Q: What does r²SCAN give for Pd32C (P-43m) (no spin)?
A: The calculated band-gap energy is 0.00 eV.

Task: estimate the r2SCANh result for Ba$_3$BiSbO$_8$ (R3m) (without spin polarization).
Answer: calculated band-gap energy 3.13 eV

Task: estimate the HSE result for ordered AgAlSe$_{0.5}$S$_{1.5}$ (C2).
Answer: calculated band-gap energy 2.95 eV

Q: What does r²SCAN give for SrAu$_3$Ge (P4/nmm)?
A: The calculated band-gap energy is 0.00 eV.

Q: What does an optimally tuned hybrid give for β-PrZnPO (remark: 4f levels left out)?
A: The calculated band-gap energy is 2.13 eV.

Q: What does HSE give for CuInTe$_2$ (I$\bar{4}$2d)?
A: The calculated band-gap energy is 0.97 eV.
As measured, it has a band gap of 1.06 eV.

Q: What does DD-r2SCANH give for KMgBO3 (P213)?
A: The calculated band-gap energy is 8.81 eV.

Q: What does HSE give for Na$_4$SiO$_4$ (P$\bar{1}$)?
A: The calculated band-gap energy is 5.04 eV.

Task: estimate the r²SCAN result for alpha-Zn$_3$(PO$_4$)$_2$.
Answer: calculated band-gap energy 4.21 eV

Task: estimate the DD-RSH-CAM with spin-orbit coupling result for Mg2Al2Se4S (P-3m1).
Answer: calculated band-gap energy 2.88 eV

Task: estimate the HSE result for SrSn$_3$O$_4$ (P$\bar{6}$2c).
Answer: calculated band-gap energy 2.39 eV

Task: estimate the r²SCAN result for V$_2$Sb (P4/nmm).
Answer: calculated band-gap energy 0.00 eV

Task: estimate the HSE result for Tl2Cu2Zr3S8 (C2/m).
Answer: calculated band-gap energy 1.65 eV

Task: estimate the r²SCAN result for Li$_2$Zn$_2$TeO$_6$ (C2/m).
Answer: calculated band-gap energy 2.84 eV

Task: estimate the LDA result for Li$_2$Mg$_2$Cu (R$\bar{3}$m).
Answer: calculated band-gap energy 0.00 eV

Task: estimate the HSE result for HfVN2 (P63/mmc).
Answer: calculated band-gap energy 0.94 eV

Task: estimate the HSE result for HfTi$_2$N$_4$ (Pnma).
Answer: calculated band-gap energy 0.70 eV

Task: estimate the GW (G0W0 from r2SCAN) result for SrP (P$\bar{6}$2m) (start: r²SCAN).
Answer: calculated band-gap energy 1.53 eV

Q: What does r2SCAN+D4 give for Tb$_2$SBr$_2$ (R$\bar{3}$m) (remark: 4f levels left out)?
A: The calculated band-gap energy is 0.00 eV.

Task: estimate the HSE result for Tl$_2$CdTe$_2$ (Ibam).
Answer: calculated band-gap energy 1.43 eV

Task: estimate the HSE result for Zn$_{18}$IrW$_{17}$N$_{36}$ (P1).
Answer: calculated band-gap energy 0.49 eV

Q: What does r²SCAN give for Bi2SbTe3 (P-3m1)?
A: The calculated band-gap energy is 0.00 eV.

Task: estimate the HSE result for Ta$_2$Pt$_3$Se$_8$ (Pbam).
Answer: calculated band-gap energy 1.11 eV

Q: What does HSE give for Pb$_8$ScIn$_{15}$O$_{40}$ (Cm)?
A: The calculated band-gap energy is 1.70 eV.

Task: estimate the an optimally tuned hybrid result for chromatite (CaCrO$_4$).
Answer: calculated band-gap energy 4.45 eV

Task: estimate the r2SCAN+rVV10 result for VCl$_3$·6H$_2$O (P2$_1$/c).
Answer: calculated band-gap energy 1.20 eV

Task: estimate the HSE result for Ba3SrTa2O9 (P63/mmc).
Answer: calculated band-gap energy 5.55 eV

Task: estimate the HSE result for Ag$_2$ZnSnTe$_4$ (I$\bar{4}$2m).
Answer: calculated band-gap energy 0.41 eV

Task: estimate the r²SCAN result for GdAl$_2$Ge$_2$ (P$\bar{3}$m1).
Answer: calculated band-gap energy 0.00 eV

Q: What does HSE give for ordered K$_{0.5}$Na$_{0.5}$GaO$_2$ (I$\bar{4}$)?
A: The calculated band-gap energy is 4.58 eV.

Q: What does HSE give for Ag$_3$CuTa$_{12}$O$_{32}$ (P2) (without spin polarization)?
A: The calculated band-gap energy is 3.08 eV.

Task: estimate the DD-RSH-CAM with spin-orbit coupling result for Tl$_3$Cu$_3$Ta$_2$S$_8$ (C2).
Answer: calculated band-gap energy 3.13 eV